DFT results

AM05 predicts that GaIn3N4 (P-43m) (remark: doubtful: so small a gap may close between the k-points) has a calculated band gap of 0.0 eV.

In the lab, FeCo2Ga (Fm-3m) shows a formation enthalpy of -103.2 kJ/mol (powder, 298 K, high-temperature direct synthesis calorimetry). DFT-PBEsol predicts that orthorhombic FeCo₂Ga (Cmmm, No. 65) has an energy of formation of -0.2 eV/atom.

DFT-PBEsol gives tetragonal PtHgPb₄ (I422, No. 97) a lowest optical phonon at the zone centre (negative if imaginary) of 34.04 cm⁻¹.

DFT-r2SCAN gives rhombohedral Tl₂ClI (R3̄m, No. 166) a volume of 38 Å³/atom.

MACE-MPA-0+D3(BJ) (machine-learned potential) predicts that a 2D sheet of Sn₅S₉Se (both in-plane lattice constants changed by +1%) has an energy relative to the unstrained cell of 2.402 meV/atom and a mean in-plane stress, positive in tension of 0.950 N/m.

DFT-PBEsol gives InAlO3 (P63/mmc) (+1.5% biaxial strain in the (0001) plane) a hole mass (harmonic mean over directions) of 1.384 m_e, an energy relative to the unstrained cell of 4.575 meV/atom and a mean in-plane stress, positive in tension of 4.583 GPa.

DFT-PBE gives trigonal SnSiO₄ (P3̄m1, No. 164) a calculated smallest direct gap of 1.675 eV.

DFT-PBEsol predicts that rhombohedral PbCdSeTe (R3m, No. 160) has a shear modulus (Hill average) of 22.12 GPa, a Young's modulus (Hill average) of 58.33 GPa, an elastic constant C11 of 80.88 GPa, an elastic constant C12 of 38.44 GPa, an elastic constant C13 of 41.96 GPa and an elastic constant C33 of 75.36 GPa.

DFT-PBE gives trigonal SnSi₅C₆ (P3m1, No. 156) (+2.4% [0001] uniaxial strain) a lattice constant a of 3.171 Å, a lattice constant c of 16.05 Å, a density of 3.937 g/cm³, a mean distance to the nearest neighbour of 1.934 Å, a shortest distance from C to its first shell of neighbours of 1.876 Å and a longest distance from C to its first shell of neighbours of 2.074 Å.

HSE06@PBE predicts that KAgBrI (R3m) (at 1.5 GPa) has a calculated smallest direct gap of 3.405 eV.

DFT (LDA) gives Co2MoVSb4 (P-6m2) a volume of 17 Å³/atom.

MEAM (force field) predicts that monoclinic MnFeNi₂ (C2/m, No. 12) (-1% [100] uniaxial strain) (remark: not the ground state) has a volume of 12 Å³/atom.